First-principles data

- SrAl2HfO6 (P4/mmm, No. 123): r²SCAN+rVV10 bulk modulus 220 GPa
- MnFe2Pd3Ni6 (Pmm2, No. 25), (001) plane strained biaxially by +0.8%: PBEsol longest distance from Mn to its first shell of neighbours 2.604 Å, strain normal to the (001) plane -0.907 %
- lead selenide (Cmcm, No. 63): r²SCAN+rVV10+SOC energy of formation -0.54 eV/atom; vs measured: PbSe (Fm-3m): formation enthalpy -102.9 kJ/mol (298 K)
- VPtSe4 (C2/m, No. 12), (100) plane strained biaxially by -0.8%: RPBE computed band gap 0.00 eV
- CdSnSeTe (P3m1, No. 156), same cell size and shape as CdZnSeTe: PBE density of states within about 0.2 eV of the Fermi level 0.171 states/eV per atom, mean Fermi velocity 4.666 10⁵ m/s
- In2NP (Pmc21, No. 26), -2% uniaxial deformation along [100]: SevenNet-l3i5+D3(BJ) (machine-learned potential) lowest optical phonon at the zone centre (negative if imaginary) 58.40 cm⁻¹
- TiVP2 (Imm2, No. 44), (010)-plane biaxial strain: +2.4%, cell clamped out of plane: PBE net moment 0.11 μB/atom
- CuSnO2 (P4mm, No. 99): rev-vdW-DF2 (remark: without LO-TO splitting) top optical phonon 521 cm-1
- NaCl-type ZrB (Fm-3m), on the lattice of ZrC: PET-OMat-S (machine-learned potential) bulk modulus 232 GPa
- HgZn7SeTe7 (Pm, No. 6): PBE hole mass (harmonic mean over directions) 0.179 m_e
- CsKNb2O6 (P4/mmm, No. 123): MACE-MPA-0 (machine-learned potential) (remark: without LO-TO splitting) top optical phonon 758 cm-1
- PbSc2B2S7 (R32, No. 155): MACE-MPA-0 (machine-learned potential) volume 29.5 Å³/atom
- Zn2SSe (P3m1), P3m1 order with 38% unlike pairs: PBE+D4 (remark: doubtful: it includes the strain energy of another functional's geometry) energy of formation -0.82 eV/atom
- ordered Sn0.5Ge0.5O2, ultrathin sheet, uniaxial Δa/a_0 = -1.6%, with a the shortest lattice vector: PBEsol transverse strain in the plane 0.446 %
- EuHgCl4 (I41/a): PBE+U largest spin moment on one atom 6.730 μB
- cubic perovskite STO, -1.6% uniaxial deformation along [111]: PBEsol computed smallest direct gap 2.058 eV; vs measured: unstrained SrTiO3 (cubic perovskite, Pm-3m): smallest direct gap 3.75 eV (Γ-Γ)
- Hf3SnO8 (C222, No. 21), same cell size and shape as Hf3TiO8: LAK (remark: doubtful) hole mass (harmonic mean over directions) 2.600 m_e
- ordered Sn0.6Ge0.2Si0.2 (R3m, No. 160), (0001) plane strained biaxially by -2%: PBE volume 29.6 Å³/atom
- VPt2Si3 (Pmc21, No. 26): r2SCAN longest distance from Si to its first shell of neighbours 2.958 Å
- C14 HfAl2 (P63/mmc, No. 194), (0001) plane strained biaxially by +2%: r2SCAN computed band gap 0.00 eV
- ordered AlP0.6As0.4 (R3m, No. 160): GFN1-xTB (tight binding) volume 21.5 Å³/atom
- Li4Hg2SiGeO8 (Pm, No. 6): MACE-MPA-0 (machine-learned potential) energy of formation -1.90 eV/atom
- γ-Zn3P2O8 (P21/c, No. 14), +1% uniaxial deformation along [010]: PET-OMAD-S (machine-learned potential) volume 12.4 Å³/atom; vs measured: unstrained Zn3P2O8 (C2/c): volume 12.80 Å³/atom (diffraction)
- calcium titanate (P4mm, No. 99): HSE06+D3(BJ)-ATM computed smallest direct gap 4.486 eV; vs measured: CaTiO3 (orthorhombic perovskite, Pnma): smallest direct gap 3.5 eV (Gamma-Gamma, approximate)
- Na6S5O (P31m, No. 157): PBEsol mean electron mass 0.35 m_e
- In6PAs2Sb3 (Cm, No. 8), (100) plane strained biaxially by -0.5%: PBE density of states within about 0.4 eV of the Fermi level 0.418 states/eV per atom, energy relative to the unstrained cell 0.485 meV/atom, mean in-plane stress, positive in tension -0.310 GPa
- cinnabar-type mercury selenide: PET-OMAD-S+D3(BJ) (machine-learned potential) elastic constant C44 24.50 GPa, Poisson's ratio (Hill average) 0.313; vs measured: HgSe (F-43m): Poisson's ratio 0.361 (isotropic average of measured elastic constants)
- Li2TaNbO6 (R3, No. 146): PET-MAD-S 1.6 (machine-learned potential) volume 10.5 Å³/atom
- Li2PdI6 (I4/mmm, No. 139): r2SCAN energy of formation -0.64 eV/atom
- HfTiGeSi3 (C2, No. 5), under +1.5% shear between [001] and [010]: LDA computed band gap 0.00 eV
- AlB5As6 (Amm2, No. 38): rev-vdW-DF2 volume 19.4 Å³/atom
- ordered GeS0.5Se0.5 (R-3m, No. 166): LDA (remark: doubtful: it includes the strain energy of another functional's geometry) energy of formation -0.30 eV/atom